CuPtTeS in I-4m2, #119
functional: SevenNet-l3i5 (machine-learned potential)
mean atomic volume: 18.7 Å³/atom

NbTaSc2O8 in Cm, #8
functional: DFT-PBE
mean atomic volume: 13.1 Å³/atom

Hf3Zr3N4 in Cm
functional: PET-OMat-S (machine-learned potential)
mean atomic volume: 14.4 Å³/atom

ordered AlTe0.5Se0.5 in R3m, #160
functional: PBE+D3(BJ)
mean atomic volume: 27.4 Å³/atom

Mg3SiGe2N6 in P31m, #157
functional: DFT-PBEsol
mean atomic volume: 11.6 Å³/atom

GaSbP6 in R3m, #160
functional: DFT-PBEsol
mean atomic volume: 18.7 Å³/atom

Sn2TiSr2BaO9 in P-3m1, #164
functional: DFT-PBE
mean atomic volume: 13.6 Å³/atom

Hf2Si2PCl in P4mm, #99
functional: PET-OMat-S (machine-learned potential)
mean atomic volume: 17.1 Å³/atom

HgTe in F-43m
functional: MACE-MPA-0+D3(BJ) (machine-learned potential)
mean atomic volume: 35.4 Å³/atom
observed: volume 33.70 Å³/atom (diffraction)

antifluorite Na2Se in Fm-3m
functional: LAK
mean atomic volume: 25.3 Å³/atom
observed: volume 26.31 Å³/atom (diffraction)

titanium dioxide in P63/mmc, #194
functional: MACE-MPA-0 (machine-learned potential)
mean atomic volume: 24.9 Å³/atom
observed: TiO2 (P42/mnm): volume 10.41 Å³/atom (diffraction)

GaScMgC2 in P-4m2, #115
functional: PET-OMat-S (machine-learned potential)
mean atomic volume: 14.8 Å³/atom